Simulation summary

r2SCAN run on orthorhombic Pb₃ZrTi₂O₉ [Pmm2, #25], +1% biaxial strain parallel to (010) finished: theoretical energy gap = 2.47 eV
rev-vdW-DF2 run on W4S7Se [P3m1] finished: cell parameter a = 3.186 Å, lattice constant c = 24.97 Å, calculated density = 7.859 g/cm^3, ⟨dNN⟩ = 2.428 Å, minimum first-shell distance around S = 2.413 Å, longest S–X distance (X = first-shell neighbor) = 2.420 Å
PET-MAD-S 1.6 (machine-learned potential) run on SrCu4CTe [R3m] finished: lowest zone-center optical phonon frequency (negative if imaginary) = -165.9 1/cm
PET-OMat-S+D3(BJ) (machine-learned potential) run on orthorhombic magnesium germanium nitride, -1% biaxial strain parallel to (001) finished: volume = 11.6 A^3/atom
AM05+U run on trigonal Cd₂Zn₂S₃Se [P3m1, #156] finished: hole effective mass (harmonic mean over directions) = 0.397 m_e
PBE run on perovskite yttrium chromite, (100) in-plane biaxial strain of +2%, no out-of-plane cell relaxation (remark: not the ground state) finished: hole effective mass (harmonic mean over directions) = 2.626 m_e, largest local spin magnetic moment μ_spin = 2.782 Bohr magnetons, energy difference ΔE with respect to the unstrained lattice = 10.35 meV/atom, ⟨σ∥⟩ (tension positive) = 7.456 GPa; vs observed: unstrained YCrO3 (Pnma): ordered moment = 2.96 μB (for Cr, 4.2 K)
HSE06 run on NiO, sheet finished: theoretical energy gap = 0.00 eV
PBEsol run on trigonal Ga₂PAs [P3m1, #156], -2% biaxial strain parallel to (10-10) (remark: without LO-TO splitting) finished: ω_max(Γ) = 367 1/cm
LAK run on tetragonal NiMn [P4/mmm, #123], fixed PtMn cell (remark: doubtful: the run may have ended in a false, metastable or unconverged electronic or spin state) finished: density of electronic states g(E) within roughly 0.4 eV on either side of the Fermi level = 0.573 states/eV per atom, largest local spin magnetic moment μ_spin = 4.053 Bohr magnetons
r2SCAN+D3(BJ)-ATM run on rhombohedral LiCa₃MgB₃N₆ [R-3m, #166], +2.4% biaxial strain parallel to (0001) finished: ε∞ (isotropic average) = 4.119, orientationally averaged refractive index in the long-wavelength limit = 2.029, signed birefringence (nε − nω) = -0.033
PBEsol run on cubic double perovskite Sr₂ZnMoO₆, +1.5% biaxial strain parallel to (110) finished: volume = 12.6 A^3/atom; vs observed: unstrained Sr2ZnMoO6 (I4/m): volume = 12.46 Å³/atom (diffraction)
TPSS run on monoclinic Pd₂SeS₃ [Pc, #7], +0.8% biaxial strain parallel to (001) finished: density of electronic states g(E) within roughly 0.4 eV on either side of the Fermi level = 0.163 states/eV per atom
revPBE run on MoSSe, sheet finished: IP = 5.50 eV
r2SCAN+rVV10 run on cubic Mn₂PdAu [Fm-3m, #225] (remark: not the ground state) finished: volume = 15.6 A^3/atom
PBEsol run on trigonal Ga₃AlN₄ [P3m1, #156], +2% axial strain in the [0001] direction finished: energy difference ΔE with respect to the unstrained lattice = 4.488 meV/atom, uniaxial stress (tension positive) = 6.643 GPa
MACE-MPA-0+D3(BJ) (machine-learned potential) run on monoclinic Zn₂SO₄ [P2/c, #13] finished: E_form = -1.31 eV per atom
HSE06 run on W2Se3Te, sheet, +0.8% biaxial strain in its plane finished: theoretical Eg (direct) = 1.829 eV
rSCAN run on BaPbZr2O6 [Pmm2], +3% biaxial strain in the (001) plane (remark: doubtful) finished: hole effective mass (harmonic mean over directions) = 1.624 m_e
PET-OMAD-S (machine-learned potential) run on w-boron nitride [P6₃mc, #186], -0.75% biaxial strain parallel to (0001) finished: volume = 5.8 A^3/atom; vs observed: unstrained BN (F-43m): volume = 5.91 Å³/atom (diffraction)
PBE run on orthorhombic Hf₃WO₈ [Cmmm, #65], -1.5% biaxial strain parallel to (001) finished: cell parameter a = 6.720 Å, unit-cell parameter b = 6.801 Å, lattice constant c = 6.430 Å, calculated density = 9.575 g/cm^3, ⟨dNN⟩ = 2.045 Å, minimum first-shell distance around Hf = 2.056 Å
PBE run on tetragonal strontium iron niobate [P4/mmm, #123] (remark: not the ground state) finished: magnetization M = 0.38 μB per atom
r2SCAN+rVV10 run on half-Heusler YNiBi, +1.5% biaxial strain parallel to (001) finished: theoretical Eg (direct) = 0.724 eV
PBEsol run on CsFe2SiAs [I4mm], +1% biaxial strain in the (001) plane finished: out-of-plane strain normal to (001) = -1.135 %
LDA run on rhombohedral cadmium chloride [R-3m, #166], (0001) in-plane biaxial strain of +4.5%, no out-of-plane cell relaxation finished: energy difference ΔE with respect to the unstrained lattice = 23.26 meV/atom, ⟨σ∥⟩ (tension positive) = 3.311 GPa